Within DFT-LDA, the neutral Ta_i defect in LaYTa2O8 (space group P2, monoclinic) (24-atom cell, from the pure elements) (remark: doubtful: it includes the strain energy of another functional's geometry) is found to have a formation energy E_f of 3.82 eV.
ordered AlAs0.25P0.75 (space group P-43m, cubic) was studied in PET-MAD-S 1.6+D3(BJ) (machine-learned potential), where its G_VRH equals 45.49 GPa, its Hill Young's modulus E_H equals 114.5 GPa, its frequency of the highest optical mode at Γ in the computed cell equals 429.5 cm-1, its formation energy referenced to the F-43m phases of AlP and AlAs equals 5.421 meV atom⁻¹, its Poisson's ratio (Hill) equals 0.258 and its empirical Vickers hardness estimate equals 6.869 GPa.
Within PBE+D4, AgAu3As4O12 (space group C2, monoclinic) (remark: doubtful: it includes the strain energy of another functional's geometry) is found to have a formation enthalpy of -0.51 eV atom⁻¹.
Within MACE-MPA-0 (machine-learned potential), Sr2HfTiO6 (space group P4/mmm, tetragonal) is found to have a V/N of 13.2 A^3/atom.
HfTi2Fe(110) surface (space group P4/mmm, tetragonal) (6.3 Å film) was studied in GGA-PBE (remark: doubtful), where its calculated band gap equals 0.00 eV.
scandium aluminate (space group R3c, rhombohedral) was studied in SevenNet-l3i5 (machine-learned potential), where its G_VRH equals 95.96 GPa, its Hill Young's modulus E_H equals 245.4 GPa, its elastic stiffness constant C11 equals 356.6 GPa, its elastic stiffness constant C12 equals 164.0 GPa, its elastic stiffness constant C13 equals 102.9 GPa and its elastic stiffness constant C33 equals 254.6 GPa. Experiment gives ScAlO3 (perovskite, Pnma) a shear modulus of 140 GPa (isotropic aggregate value).
Within GGA-PBEsol, hcp scandium is found to have a ρ_0λ along c of 5.024 10⁻¹⁶ Ω m².
marcasite-type ruthenium diantimonide (space group Pnnm, orthorhombic) was studied in GGA-PBE, where its a equals 6.024 Å, its unit-cell edge length b equals 6.748 Å and its lattice constant c equals 3.226 Å. In the lab, RuSb2 (Pnnm) shows a = 5.951, b = 6.674, c = 3.179 Å (diffraction, on the paper's own axes).
Mg3CuCl8 (space group P2/m, monoclinic) was studied in DFT-LDA (remark: doubtful: it includes the strain energy of another functional's geometry), where its formation enthalpy equals -1.66 eV atom⁻¹.
Within SevenNet-l3i5 (machine-learned potential), Mg2SnZnO4 (space group Cmmm, orthorhombic) is found to have a Debye characteristic temperature from elastic data of 375.2 K.
Within GGA-PBEsol, Ti substituting for Sc (site 1 of 2) in Sc3In2N5 (space group Immm) (1 in 9) (remark: doubtful: it includes the strain energy of another functional's geometry) is found to have a ΔE_sub of 1.24 eV.
Within PET-OMAD-S (machine-learned potential), TaWC (space group P3m1, trigonal) is found to have a V/N of 12.9 A^3/atom.
Within GGA-PBEsol, Pb3Sn2Se2S3 (space group C2/m, monoclinic) is found to have a V/N of 25.9 A^3/atom.
Within PBE+D3(BJ), a 2D slab of tetragonal barium tetrafluorostannate (1 layer) is found to have a valence band maximum below the vacuum level of 5.57 eV.
Within GGA-PBE, potassium hydrosulfide(010) surface (space group P21/m, monoclinic) (7.3 Å film) is found to have an EA of 1.73 eV.
Al3InPAs3 (space group Amm2, orthorhombic) was studied in GGA-PBEsol, where its K_0 equals 71 GPa.
Within GGA-PBEsol, a (010) surface slab of Fe2Co (about 8 Å thick ({110} on the underlying cubic axes), with Cu for the outermost Fe) is found to have a calculated band gap of 0.00 eV.
rhombohedral bismuth(11-20) surface (11.5 Å film) was studied in GGA-PBE, where its mean distance to the closest neighbouring atom equals 3.005 Å, its film thickness t from the outermost nuclear positions equals 8.794 Å and its closest atom–atom distance equals 2.915 Å.
TaNbAsP (space group Imm2, orthorhombic) was studied in PET-OMAD-S (machine-learned potential) (remark: without LO-TO splitting), where its highest-frequency Γ mode without LO–TO splitting equals 373 cm-1.
Within PBE+D3(BJ), a sheet of BiSb3Te6 (space group Cm) (1 layer) is found to have a mean distance to the closest neighbouring atom of 2.857 Å, a thickness excluding van der Waals radii of 3.920 Å, an a of 4.291 Å and a unit-cell edge length b of 23.89 Å.
A (10-10) surface slab of zinc sulfide (about 10 Å thick, with Te for the outermost S) was studied in GGA-PBE, where its EA equals 3.59 eV.
Within GGA-PBE, scandium fluoride (space group Pm-3m, cubic) is found to have an a of 4.063 Å, a crystal density of 2.524 g cm⁻³, a mean distance to the closest neighbouring atom of 2.032 Å and an average distance from Sc to its 6 nearest neighbors of 2.032 Å. Measurements on it find a = 4.014 Å (295 K, powder X-ray diffraction) and a density of 2.53 g/cm³ (293 K).
Within HSE, ordered Ge0.5Si0.5O2(010) surface (space group P21212, orthorhombic) (4.7 Å film) is found to have an EA of 3.61 eV.
Within PBE+D3(BJ), the (11-20) surface of wurtzite CuCl (space group P63mc) (5.6 Å film) is found to have an EA of 3.35 eV.